Simulation summary

compound  symmetry  theory  remark  result  experimental value
Ruddlesden–Popper Sr3Ti2O7  I4/mmm  AFQMC on the volume (with the RPA's size correction)  -  B0 (AFQMC) 144.4 GPa; AFQMC atomic volume 12.83 Å3/atom; relative change in cell volume on going from DFT to auxiliary-field QMC -0.6 %  volume = 12.92 Å³/atom (diffraction)
trigonal CuMn2F9  #164  r²SCAN+U  -  magnetization M 0.50 μB per atom  -
orthorhombic La3N2Cl3  #63  r²SCAN+rVV10  -  ΔHf -2.32 eV/atom  -
FeIr3  P-6m2  r²SCAN  -  shear modulus μ 137 GPa; E 357 GPa  -
cubic Pt7Cu  #225  r²SCAN  -  magnetization M 0.00 μB per atom  -
orthorhombic HfGeTe4  #36  rev-vdW-DF2  -  ΔE_vac across an isolated layer 0.00 eV; freestanding single-layer electron affinity (EA) 4.167 eV  -
beta-VTeO4  -  r²SCAN  the magnetic order is undecided  maximum atomic magnetic moment μ_max 0.69 Bohr magnetons; net magnetization 0.14 T; energy by which FM order is favored over the best competing order 0.0 meV per magnetic atom  -
monoclinic KCrV2O7  #13  HSE06  -  ΔHf -2.38 eV/atom  -